Calculated properties

- Nb2InSn3 in Fdd2: PET-MAD-S 1.6 (machine-learned potential) volume 22.8 A^3/atom
- F$_2$I$_2$Rb$_2$Zn in I4/mmm, tetragonal: PBEsol volume 26.2 A^3/atom
- Cu5Co7 in P3m1: r2SCAN volume 11.1 A^3/atom
- NaNbO$_3$ in P4mm, tetragonal: r2SCAN volume 12.4 A^3/atom [experiment: NaNbO3 (Pbcm): volume 11.88 Å³/atom (diffraction)]
- GaSnY in P6/mmm, hexagonal: SevenNet-0 (machine-learned potential) (remark: doubtful: it relaxed to a cell whose proportions differ from the given one's by over 8%) volume 23.6 A^3/atom
- Au$_2$GaSn$_2$ in Cmc2$_1$, orthorhombic: MACE-MPA-0 (machine-learned potential) volume 25.2 A^3/atom
- β-MoSi2 in P6422: SevenNet-0 (machine-learned potential) volume 13.6 A^3/atom [experiment: MoSi2 (I4/mmm): volume 13.42 Å³/atom (diffraction)]
- trigonal SrRhPdO6 in P312, #149: r2SCAN volume 13.9 A^3/atom
- HfSnTaTe$_6$ in P3m1, trigonal: rev-vdW-DF2 volume 29.7 A^3/atom
- AsCa in P6$_3$/mmc, hexagonal, B4-type starting model: PET-MAD-S 1.6 (machine-learned potential) volume 33.1 A^3/atom [experiment: AsCa (P-62m): volume 26.39 Å³/atom (diffraction)]
- La$_2$O$_7$Sn$_2$ pyrochlore, -1.5% axial strain in the [110] direction: PET-OMAD-S (machine-learned potential) volume 14.0 A^3/atom
- Hf4Ru3Zn in P4/mmm, at 6 GPa: PBEsol volume 16.2 A^3/atom
- LiPSeTe in R3m, rhombohedral: PET-MAD-S 1.6 (machine-learned potential) volume 26.6 A^3/atom
- NbO$_5$Sb in P4/nmm, tetragonal: HSE06 volume 14.2 A^3/atom
- ordered In$_{0.625}$Ga$_{0.375}$Se$_{0.875}$S$_{0.125}$ in P3m1, trigonal: HSE06+D3 volume 27.7 A^3/atom
- MnP-type PdSi in Pnma: PBEsol volume 14.5 A^3/atom [experiment: volume 14.51 Å³/atom (diffraction)]
- In3AlSbP2As in Ima2, -2% biaxial strain in the (001) plane: HSE06 volume 26.5 A^3/atom
- ordered Sr$_{0.5}$Ca$_{0.5}$P$_2$ in C2, monoclinic: PET-OMat-S (machine-learned potential) (remark: doubtful: it relaxed to a cell whose proportions differ from the given one's by over 8%) volume 22.2 A^3/atom
- Ni$_9$ScY$_2$ in R$\bar{3}$m, rhombohedral: SevenNet-0 (machine-learned potential) volume 14.1 A^3/atom
- NaInSe2 in I-42d: PBEsol volume 29.9 A^3/atom [experiment: NaInSe2 (R-3m): volume 23.79 Å³/atom (diffraction)]
- anatase TiO2 in I41/amd, -0.5% uniaxial strain along [100]: GFN1-xTB (tight binding) volume 10.2 A^3/atom [experiment: unstrained TiO2 (I41/amd): volume 11.37 Å³/atom (298 K, diffraction)]
- CuPbS$_3$Y in P2$_1$/m, monoclinic: PET-MAD-S 1.6 (machine-learned potential) volume 21.8 A^3/atom
- C6H10INO2 in P-1: r²SCAN+D3(BJ) volume 9.9 A^3/atom [experiment: volume 10.57 Å³/atom (293 K, diffraction)]
- Ni3N in P6322: PBEsol volume 9.5 A^3/atom